Simulation summary

| Crystal | Symmetry | System | Functional | Result | expt. |
|---|---|---|---|---|---|
| Cs3RbHFBr2 | Pm | - | r2SCAN | enthalpy of formation -1.8 eV/atom | - |
| ZnMgGeS₄ | I-4 | uniaxially strained by +2.4% along [110] | optB88-vdW | atomic volume 22 Å3/atom | - |
| CaCu₂ intermetallic | Imma | - | r2SCAN | lowest optical phonon frequency at Γ (imaginary shown as negative) 102.9 cm⁻¹ | - |
| KRhSe2 | R3m | +3% biaxial strain in the (0001) plane | r2SCAN | E_strain 16.40 meV/atom; average in-plane stress (tensile positive) 3.681 GPa | - |
| Mg3Zn3S2Te4 | P3m1 | - | MACE-MPA-0 (machine-learned potential) | GH 16.11 GPa; Hill-averaged Young's modulus 42.89 GPa; c11 64.63 GPa; c12 34.64 GPa; c13 25.95 GPa; c33 78.20 GPa | - |
| KBiF₄ (potassium bismuth fluoride) | I4₁/amd | - | SevenNet-l3i5 (machine-learned potential) | lowest optical phonon frequency at Γ (imaginary shown as negative) -74.09 cm⁻¹ | - |
| Ta2GaC MAX phase | P63/mmc | +2.4% biaxial strain in the (0001) plane | SevenNet-l3i5 (machine-learned potential) | E_strain 10.77 meV/atom; average in-plane stress (tensile positive) 4.791 GPa | - |
| ordered Cd₀.₄Zn₀.₆Te | I-4m2 | - | AM05 | lowest optical phonon frequency at Γ (imaginary shown as negative) 36.23 cm⁻¹ | - |
| Ge2BiGaTe5 | Cm | - | r2SCAN | lowest optical phonon frequency at Γ (imaginary shown as negative) -98.27 cm⁻¹ | - |
| SnMgTeO₆ | P312 | - | r2SCAN | conduction-band effective mass 0.34 m0 | - |
| MgGeO₃ (magnesium metagermanate) | P2₁/m | - | PET-OMat-S+D3(BJ) (machine-learned potential) | lowest optical phonon frequency at Γ (imaginary shown as negative) 85.27 cm⁻¹ | - |
| Pt₃Ag intermetallic | P-6m2 | - | r2SCAN | atomic volume 16 Å3/atom | Pt3Ag (Pm-3m): volume 14.83 Å³/atom (diffraction) |
| Bi₂SiO₅ (bismuth metasilicate) | Cmc2₁ | uniaxially strained by -1% along [100] | r2SCAN | static dielectric constant κ 35 | unstrained Bi2SiO5 (orthorhombic, Cmc21): static permittivity 30 |
| RbLuS2 | P63/mmc | on the lattice of RbScS2 | r2SCAN | mean distance to the closest neighbouring atom 2.802 Å; average of the 6 shortest interatomic distances from the Lu site 2.665 Å | - |
| TiMoSi4 | P4/mmm | - | SCAN+rVV10 | N(E) within ~0.2 eV of EF 0.314 states/eV per atom | - |
| BaSO₄ (barium sulphate) | Cmcm | - | LDA | theoretical bandgap energy 5.4 eV | - |
| Zr₂HfBC | C2/c | - | r2SCAN | D_calc 7.879 g/cm3; mean distance to the closest neighbouring atom 2.330 Å; a 5.857 Å; cell parameter along the b axis 10.03 Å; unit-cell parameter c 5.836 Å; angle between the a and c axes of the conventional cell 109.3 ° | - |
| Rb₃SbF₆ | R3 | - | r2SCAN | enthalpy of formation -2.8 eV/atom | - |
| Ti2RuNiAl2 | P-6m2 | - | PBEsol | atomic volume 14 Å3/atom | - |
| ZrNb₂Al₂ intermetallic | P4/mbm | - | r2SCAN+SOC | N(E) within ~0.2 eV of EF 0.611 states/eV per atom | - |
| HfVF₆ (hafnium vanadium fluoride) | Fm-3m | - | LAK | maximum local spin moment 2.681 μ_B | - |
| BiSn₃In₂Au₄Sb₂ | I-42m | - | optB86b-vdW | N(E) within ~0.4 eV of EF 0.443 states/eV per atom | - |
| Zr₃Pd₄P₄ (zirconium palladium phosphide) | I-42m | - | r2SCAN | N(E) within ~0.4 eV of EF 0.269 states/eV per atom | - |
| AgRhSnS₄ (silver rhodium tin sulfide) | Imma | - | TASK | conduction-band effective mass 0.37 m0 | - |